| formula | symmetry | case | method | result | expt. |
|---|---|---|---|---|---|
| LiScS2 | R-3m | - | r²SCAN+rVV10 | formation energy from the elements -2.04 eV atom⁻¹ | - |
| VSe (vanadium selenide) | P6₃/mmc | - | HSE06 hybrid DFT | largest atom-resolved magnetic moment 2.48 μB; μ_0M_s 0.00 T; energetic preference for ferromagnetism over the lowest-lying alternative ordering -205 meV per magnetic atom | - |
| Cr₃TeIBr₆ | P3m1 | - | r²SCAN+rVV10 | largest atom-resolved magnetic moment 2.95 μB; μ_0M_s 0.34 T; energetic preference for ferromagnetism over the lowest-lying alternative ordering 1 meV per magnetic atom | - |
| MnCoSb (manganese cobalt antimonide) | P4/nmm | - | r2SCAN meta-GGA | mass per unit volume 7.79 g/cm^3; decomposition energy ΔE_d (compound minus competing phases) 17 meV per atom; E_coh 3.67 eV atom⁻¹; DOS(E_F) 0.35 per eV per atom | - |
| GdZrReB6 | Pmma | - | r2SCAN meta-GGA | formation energy from the elements -0.77 eV atom⁻¹ | - |
| La₂NiFeO₆ (lanthanum nickel iron oxide) | R3̄ | - | r2SCAN meta-GGA | formation energy from the elements -2.64 eV atom⁻¹ | - |
| NiSnS₃ (nickel tin sulfide) | R3c | - | r2SCAN meta-GGA | E_coh 3.72 eV atom⁻¹ | - |
| K2Zr2S5 | C2/m | - | r²SCAN+rVV10 | mean atomic volume 26.5 Å³/atom | - |
| β-Mg3As2 | P-3m1 | - | DFT (PBE) | mean atomic volume 21.6 Å³/atom | Mg3As2 (Pn-3m): volume 22.70 Å³/atom (diffraction) |
| KNi₂Se₂ (potassium nickel selenide) | I4/mmm | compare: mixture | DFT (PBE) | bandgap (GGA-PBE) 0.00 eV | band gap 0 eV (a metal, no gap) |
| ZrSi | Fm-3m | - | DFT (PBE) | formation energy from the elements -0.70 eV atom⁻¹ | ZrSi (FeB type, Pnma): formation enthalpy -0.802 eV/atom (298 K) |
| BaTe₂ (barium telluride) | I4/mcm | - | r2SCAN meta-GGA | mean atomic volume 39.5 Å³/atom | - |